According to MACE-MPA-0 (machine-learned potential), In4AsP2Te (Cmmm) has a volume per atom of 23.8 Å³/atom.
According to PET-OMAD-S (machine-learned potential), K2AuBi (Cmcm) has a volume per atom of 34.2 Å³/atom.
When MgAs4 (P41212) is measured, the volume is 22.91 Å³/atom (diffraction). At the PET-MAD-S 1.6+D3(BJ) (machine-learned potential) level, MgAs4 (P21/c) shows a volume per atom of 22.6 Å³/atom.
According to PBEsol+D3, Cs2TeCl4Br2 (I4/mmm) has a volume per atom of 31.9 Å³/atom.
At the PET-OMat-S (machine-learned potential) level, Sr2MgSb2 (Cmc21) shows a volume per atom of 34.7 Å³/atom.
According to BEEF-vdW, LuHfGe4 (Pm) has a volume per atom of 19.2 Å³/atom.
In the lab, PtS (P42/mmc) shows a volume of 18.36 Å³/atom (diffraction). At the PBEsol level, PtS (P42/mmc) shows a volume per atom of 18.3 Å³/atom.
According to PBEsol, Ir7Ru (P-6m2) has a volume per atom of 14.0 Å³/atom.